Task: estimate the PET-OMAD-S (machine-learned potential) result for monoclinic GeSSe in No. 7.
Answer: bulk modulus B 18 GPa

Q: What does PBEsol give for tetragonal WRe₃ in No. 123?
A: The bulk modulus B is 369 GPa.

Task: estimate the SevenNet-l3i5+D3(BJ) (machine-learned potential) result for orthorhombic Ti₂N₂S in No. 36.
Answer: bulk modulus B 39 GPa

Q: What does rVV10 give for trigonal ordered WS₀.₇₅Te₁.₂₅ in No. 156?
A: The bulk modulus B is 49 GPa.

Task: estimate the PBE result for tetragonal ordered Cd₀.₂Hg₀.₈S in No. 119.
Answer: bulk modulus B 51 GPa

Q: What does MACE-MPA-0 (machine-learned potential) give for orthorhombic La₃Ge₂N₃O₄ in No. 71?
A: The bulk modulus B is 156 GPa.

Task: estimate the PBE result for hexagonal MgGa₂P₂ in No. 194.
Answer: bulk modulus B 68 GPa

Q: What does PET-OMat-S (machine-learned potential) give for Fe3AlH in Pm-3m?
A: The bulk modulus B is 152 GPa.

Task: estimate the PBE+D3(BJ) result for trigonal InGa₃Te₂Se₂ in No. 156.
Answer: bulk modulus B 28 GPa

Q: What does SevenNet-0 (machine-learned potential) give for Pb2ZrTiO6 in P4/mmm?
A: The bulk modulus B is 164 GPa.
Measurements on PbZr0.5Ti0.5O3 (alloy) find a bulk modulus of 76 GPa (ceramic, sample possibly porous).

Task: estimate the MACE-MPA-0 (machine-learned potential) result for trigonal ordered Zn₀.₈₇₅Hg₀.₁₂₅S in No. 156.
Answer: bulk modulus B 67 GPa

Task: estimate the PBE result for rhombohedral BiRuO₃ in No. 161.
Answer: bulk modulus B 151 GPa

Task: estimate the MACE-MPA-0+D3(BJ) (machine-learned potential) result for rhombohedral InAlO₃ in No. 167.
Answer: bulk modulus B 189 GPa

Q: What does MACE-MPA-0 (machine-learned potential) give for orthorhombic RuNbO₄ in No. 65?
A: The bulk modulus B is 203 GPa.

Q: What does PBEsol give for SnPb3TeSe3 in Cm?
A: The bulk modulus B is 42 GPa.

Task: estimate the MEAM (force field) result for tetragonal CoCu₂ in No. 139.
Answer: bulk modulus B 159 GPa

Task: estimate the r2SCAN result for tetragonal TiCo₂Al in No. 123.
Answer: bulk modulus B 177 GPa

Q: What does AM05 give for 2H-Si₀.₅Ge₀.₅?
A: The bulk modulus B is 80 GPa.

Q: What does LDA give for trigonal Ge₃C in No. 156?
A: The bulk modulus B is 105 GPa.

Task: estimate the PBEsol result for wurtzite aluminium phosphide in No. 186.
Answer: bulk modulus B 87 GPa
Experiment gives AlP (F-43m) a bulk modulus of 95 GPa.

Q: What does PBE+rVV10L give for cubic TiN (titanium mononitride) in No. 225 (fixed ScN cell)?
A: The bulk modulus B is 118 GPa.
As measured, unstrained TiN (cubic, Fm-3m) has a bulk modulus of 325 GPa.

Task: estimate the PET-OMat-S (machine-learned potential) result for rhombohedral Co₃PdSi₄ in No. 146.
Answer: bulk modulus B 199 GPa

Q: What does MACE-MPA-0 (machine-learned potential) give for tetragonal WSeO₆ in No. 123?
A: The bulk modulus B is 128 GPa.

Q: What does PET-OMAD-S (machine-learned potential) give for Pt10PbSnSi2 in Pmmm?
A: The bulk modulus B is 203 GPa.

Task: estimate the PBE result for Na2TaNbO6 in R3.
Answer: bulk modulus B 115 GPa

Q: What does MACE-MPA-0 (machine-learned potential) give for trigonal Ta₂HfNbCo₆Al₂ in No. 156?
A: The bulk modulus B is 183 GPa.

Task: estimate the PET-MAD-S 1.6 (machine-learned potential) result for orthorhombic TlY₂CuS₄ in No. 63.
Answer: bulk modulus B 57 GPa

Q: What does RPBE give for fcc elemental silver?
A: The bulk modulus B is 86 GPa.
As measured, it has a bulk modulus of 101.2 GPa (single crystal, from literature single-crystal elastic constants).

Task: estimate the PBEsol result for rock-salt scandium mononitride in No. 225.
Answer: bulk modulus B 216 GPa
In the lab, it shows a bulk modulus of 221 GPa (powder, synchrotron XRD in a diamond anvil cell to 53.9 GPa).

Q: What does PBE+D3(BJ) give for trigonal MgGeN₂ (magnesium germanium nitride) in No. 156?
A: The bulk modulus B is 123 GPa.

Q: What does PBE give for monoclinic ordered NbAs₀.₅P₁.₅ in No. 8?
A: The bulk modulus B is 145 GPa.

Q: What does r2SCAN+D3(BJ) give for CdSnAs2 in R-3m?
A: The bulk modulus B is 76 GPa.